{"formula": "ordered Cd0.5Zn0.5S0.5Se0.5", "sg": "R3m", "measured": "Cd0.5Zn0.5S0.5Se0.5 (wurtzite, P63mc): band gap 2.43 eV (film, 300 K, optical transmission)", "xc": "PBEsol0", "calculated min. direct gap [eV]": 2.788}
{"formula": "KTaO3", "sg": "Pm-3m", "case": "(001) plane strained biaxially by +1.5%", "xc": "rev-vdW-DF2", "strain energy E_s [meV per atom]": 8.439, "average in-plane stress (σ_xx + σ_yy)/2 (tensile > 0) [GPa]": 6.764}
{"formula": "InAlN2", "sg": "R3m", "measured": "Al0.5In0.5N (alloy, wurtzite, P63mc): optical gap 2.56 eV (film, sputtered on sapphire, degenerate n-type 10^20-10^21 cm-3, Burstein-Moss shifted)", "xc": "PBE0@PBE", "calculated min. direct gap [eV]": 2.539}
{"formula": "Ag", "case": "(001) plane strained biaxially by -3%", "xc": "SCC-DFTB (tight binding)", "mean density of states in a window of roughly ±0.2 eV centred on E_F [states/eV per atom]": 0.336, "mean Fermi velocity ⟨v_F⟩ [10⁵ m/s]": 11.69, "strain energy E_s [meV per atom]": 2.700, "average in-plane stress (σ_xx + σ_yy)/2 (tensile > 0) [GPa]": -1.302}
{"formula": "matlockite-type BaFBr", "sg": "P4/nmm", "measured": "C11 71.3 GPa (sound velocities), C12 25 GPa (sound velocities), C13 34.3 GPa (sound velocities), C33 55.4 GPa (sound velocities)", "xc": "PET-OMAD-S (machine-learned potential)", "arithmetic mean of the Voigt and Reuss shear moduli [GPa]": 17.28, "Young's modulus (Voigt–Reuss–Hill average) [GPa]": 45.28, "c11 [GPa]": 64.05, "c12 [GPa]": 25.67, "c13 [GPa]": 31.85, "c33 [GPa]": 51.30}
{"formula": "ilmenite-type ZnSiO3", "sg": "R-3", "measured": "ZnSiO3 (C2/c): volume 11.05 Å³/atom (diffraction)", "xc": "PET-OMAD-S (machine-learned potential)", "volume [A^3/atom]": 9.0}
{"formula": "elpasolite Cs2NaYBr6", "xc": "PBE", "remark": "doubtful", "conduction-band effective mass [mₑ]": 1.34}
{"formula": "CsAu", "sg": "Pm-3m", "case": "(110) plane strained biaxially by -1.2%", "xc": "PBEsol on HSE06 bands with spin–orbit coupling", "electron mobility (directional average, 300 K) [cm2/V·s]": 189.4, "average electron mobility in the strained plane at 300 K [cm2/V·s]": 190.6, "electron mobility μ_⊥ (perpendicular to the strained plane, T = 300 K) [cm2/V·s]": 187.1, "hole mobility at 300 K averaged over x, y and z [cm2/V·s]": 460.3, "average hole drift mobility in the plane of strain at 300 K [cm2/V·s]": 469.8, "out-of-plane hole mobility at 300 K (normal to the strain plane) [cm2/V·s]": 441.3}